compound; space group; functional; result; lab value
Sn2CsBr5; I4/mcm, #140; HSE06 hybrid DFT; calculated minimum direct band gap 3.30 eV; band gap 3.3 eV (powder, diffuse reflectance)
ZnLi2B2O5; P21, #4; HSE06 hybrid DFT; "calculated minimum direct band gap 6.52 eV; mass per unit volume 3.77 g/cm3; formation energy with respect to competing phases 36 meV atom⁻¹"; -